First-principles data

At the PBEsol level, the (010) surface of Cd3S2Te [Imm2] (19.3 Å film) shows a calculated smallest direct gap of 0.770 eV.
According to N12-SX, the (100) surface of Pb4SnSSe4 [I4/m] (9.5 Å film) has a calculated smallest direct gap of 1.511 eV.
At the HSEsol level, the (010) surface of SnSi6C [Cm] (3.6 Å film) shows a calculated smallest direct gap of 1.118 eV.
At the HSEsol level, the (100) surface of Mg3Hf2TiN6 [C2/m] (13.2 Å film) shows a calculated smallest direct gap of 1.986 eV.
At the HLE16 level, the (001) surface of strontium copper bismuth sulfide SrCuBiS3 [P21/m] (film thickness 8.4 Å) shows a calculated smallest direct gap of 2.255 eV.
According to SCAN+rVV10, the (11-20) surface of Sr3Bi2 intermetallic [P-3m1] (film thickness 14.1 Å) has a calculated smallest direct gap of 0.291 eV.
At the HSE06+D3 level, a sheet of 4H-AgI (1 layer thick) shows a calculated smallest direct gap of 3.157 eV and a hole mass (harmonic mean over directions) of 0.539 m_e. In the lab, bulk AgI (wurtzite, P63mc) shows a band gap of 2.8 eV (300 K).
At the PBEsol level, the (001) surface of Ba2NbN3 [C2/c] (6.6 Å film) shows a calculated smallest direct gap of 1.881 eV.
According to HSEsol, Sr2CdTeO6 [C2/m] has a calculated smallest direct gap of 3.405 eV. As measured, Sr2CdTeO6 (P21/c) has a band gap of 3.8 eV (powder, diffuse reflectance).
At the LDA level, ordered CdSe0.6Te0.4 [I-4m2] shows a calculated smallest direct gap of 0.209 eV. As measured, CdSe0.6Te0.4 (hexagonal, P63mc) has a band gap of 1.55 eV (film, optical absorption).
According to rVV10, a sheet of BiSb2GaSe6 [Cm] (3L) has a calculated smallest direct gap of 0.607 eV.
According to MS-PBEl, the ordered AlP0.75As0.25(11-20) surface [P3m1] (film thickness 3.9 Å) has a calculated smallest direct gap of 2.690 eV.
According to HSE06, the tetragonal HfO2(101) surface (film thickness 8.8 Å) has a calculated smallest direct gap of 6.115 eV. When bulk HfO2 (monoclinic, P21/c) is measured, the smallest direct gap is 5.61 eV (powder, 300 K, diffuse reflectance).
At the HSE06 level, the YBO2Se(100) surface [Cmc21] (film thickness 5.6 Å) shows a calculated smallest direct gap of 3.921 eV.
According to HSE06, Ti2Ni2AlBi intermetallic [I-42d] has a calculated smallest direct gap of 0.681 eV and a hole mass (harmonic mean over directions) of 1.035 m_e.
At the N12-SX level, the (111) surface of barium osmium hydride Ba2OsH6 [Fm-3m] (film thickness 18.4 Å) shows a calculated smallest direct gap of 1.929 eV.
At the HSE06 level, the (010) surface of BaCaSi [Pnma] (10.0 Å film) shows a calculated smallest direct gap of 0.693 eV.
At the r²SCAN+rVV10 level, a sheet of Sc2BiSbTe6 [Cm] (2L) shows a calculated smallest direct gap of 1.088 eV.
According to HSEsol, MgAs2O6 [P-31m] has a calculated smallest direct gap of 5.414 eV.
At the HSE06 level, the ordered Rb2S0.5Se0.5(101) surface [P4/mmm] (film thickness 18.0 Å) shows a calculated smallest direct gap of 2.567 eV.
At the LDA level, the (100) surface of indium phosphide InP [P42/mnm] (film thickness 14.3 Å) shows a calculated smallest direct gap of 0.956 eV. Measurements on bulk InP (zincblende, F-43m) find a band gap of 1.41 eV (0 K).
According to PBE0@PBE, the ordered Hf0.5Zr0.5O2(010) surface [Pc] (film thickness 10.1 Å) has a calculated smallest direct gap of 6.073 eV.
According to HSE06, the (010) surface of strontium zinc oxide SrZnO2 [Pnma] (film thickness 5.0 Å) has a calculated smallest direct gap of 2.501 eV. Experimentally, SrZnO2 (Pnma) has a band gap of 3.95 eV (nanostructure, optical absorption edge).
According to HSE06, the (10-11) surface of barium calcium bismuth bromide BaCaBiBr [R-3m] (film thickness 4.5 Å) has a calculated smallest direct gap of 2.191 eV.
According to HSE06, the Ba2Bi2O2Te3(010) surface [C2/m] (film thickness 8.7 Å) has a calculated smallest direct gap of 1.726 eV.
According to rVV10, a sheet of ZnTe [R-3m] (3 layers) has a calculated smallest direct gap of 0.601 eV. Experiment gives bulk ZnTe (F-43m) a band gap of 2.26 eV (bulk).
At the mBEEF level, the (010) surface of BaAg2Te2 [Pnma] (6.9 Å film) shows a calculated smallest direct gap of 1.199 eV.
According to PBEsol+D3(BJ), the lithium barium phosphide LiBaP [P63/mmc] has a calculated smallest direct gap of 0.925 eV.
At the sX-LDA level, the zinc indium selenide ZnIn2Se4 [P3m1] shows a calculated smallest direct gap of 0.537 eV. Experiment gives ZnIn2Se4 (alloy, I-42m) a smallest direct gap of 1.82 eV.
According to LDA, the (010) surface of zirconium oxide ZrO2 [C2/m] (film thickness 11.8 Å) has a calculated smallest direct gap of 3.708 eV. In the lab, bulk ZrO2 (monoclinic, P21/c) shows a smallest direct gap of 5.3 eV (electron energy loss spectroscopy).
According to HSEsol, the lead aluminum zirconium oxide PbAl2ZrO6 [P-3m1] has a calculated smallest direct gap of 2.416 eV.
According to r2SCAN, the (11-20) surface of Ba2SrSb2 [P-3m1] (8.6 Å film) has a calculated smallest direct gap of 0.748 eV.